DFT results

Within r2SCAN+D3(BJ), double perovskite MgLa2GeO6 (+3% uniaxial strain along [11-20]) is found to have an energy relative to the unstrained structure of 7.870 meV per atom and a uniaxial tensile stress (negative in compression) of 7.524 GPa. PdAu2InSb [#156] was studied in RPA@r2SCAN (remark: doubtful: it includes the strain energy of another functional's geometry), where its enthalpy of formation equals -0.13 eV per atom. Within r2SCAN meta-GGA, TaW2MoAs4 [#25] (on the lattice of TaW2MoP4) is found to have an intrinsic resistivity at 300 K of 16.8 micro-ohm cm. Within vdW-DF3-opt2, PtS2Cl2 [C2/m] is found to have a m_e* of 1.04 m_e. La4As [#221] was studied in DFT (PBEsol), where its lowest zone-center optical phonon frequency (negative if imaginary) equals 35.76 cm-1. Within r2SCAN+SOC, NbTi2C2 [#166] is found to have a near-Fermi-level density of states (DOS, window half-width ≈ 0.2 eV) of 0.750 states/eV per atom. Within DFT (PBEsol), PtGaGe [#216] is found to have an enthalpy of formation of -0.50 eV per atom. Ta2Si [P63/mmc] was studied in DFT (PBEsol), where its bulk resistivity × MFP, c direction equals 10.37 10⁻¹⁶ Ω m². Within DFT (PBEsol), K2TlInCl8 [#82] (at 2 GPa) is found to have a lowest zone-center optical phonon frequency (negative if imaginary) of 35.88 cm-1, an average high-frequency dielectric constant of 3.231, a static refractive index n(0) averaged over directions of 1.797 and a signed birefringence (n_ε − n_ω) of -0.011. Zr5Co [#123] was studied in r2SCAN+rVV10, where its near-Fermi-level density of states (DOS, window half-width ≈ 0.2 eV) equals 1.051 states/eV per atom. In3AlP2Sb2 [Cmm2] was studied in DFT-LDA, where its enthalpy of formation equals -0.17 eV per atom. Within DFT (PBEsol), KLaO2 [#194] is found to have an atomic volume of 18.3 Å³/atom. As measured, KLaO2 (R-3m) has a volume of 18.49 Å³/atom (diffraction). Within r2SCAN-L, Sc2Ni3Rh3B4 [#65] (remark: doubtful: the cell and its end members may not have kept one structure) is found to have a ScRh3B2–ScNi3B2 mixing energy (P6/mmm endmembers as reference) of 15.10 meV per atom. Within BEEF-vdW, SnPbGe7Si [#8] is found to have a near-Fermi-level density of states (DOS, window half-width ≈ 0.4 eV) of 0.104 states/eV per atom. Mg5InAl [#123] was studied in DFT (PBEsol) (remark: doubtful: the k-mesh, or the interpolation on it, may be too coarse), where its near-Fermi-level density of states (DOS, window half-width ≈ 0.2 eV) equals 0.357 states/eV per atom. Cd4SSeTe2 [I-42m] was studied in HSE06 hybrid DFT (remark: doubtful: it includes the strain energy of another functional's geometry), where its enthalpy of formation equals -0.64 eV per atom. Y4Ti4Si3Ge [#107] was studied in MACE-MPA-0 (machine-learned potential), where its bulk modulus equals 84 GPa. Ag2Au2TeSe [#35] was studied in rVV10 (remark: doubtful: the cell and its end members may not have kept one structure), where its Ag4TeSe–Au4TeSe mixing energy (P4mm endmembers as reference) equals -33.03 meV per atom. WRuCoNi [Pmmm] (+2% biaxial strain in the (001) plane) was studied in DFT (PBEsol), where its atomic volume equals 12.5 Å³/atom. MgLu3Y2 [#123] was studied in r2SCAN meta-GGA (remark: without LO-TO splitting), where its maximum zone-center phonon frequency (no LO-TO splitting) equals 215 cm-1. Within r2SCAN meta-GGA, NaLi3Zn2Ge2Se8 [#1] (remark: doubtful: the cell and its end members may not have kept one structure) is found to have a Li2ZnGeSe4–Na2ZnGeSe4 mixing energy (Pc endmembers as reference) of 4.457 meV per atom. MgZn2CdTe4 [Pm] was studied in AM05+U, where its atomic volume equals 30.9 Å³/atom. Within PBEsol+DMFT, TiTaO4 [#109] is found to have a highest long-lived on-site d-electron moment in the paramagnetic (PM) phase of 0.905 μ_B and a largest equal-time local magnetic moment of any d shell of 1.339 μ_B. SrPbFeBiO6 [#216] was studied in SCAN (remark: not the ground state), where its atomic volume equals 13.5 Å³/atom.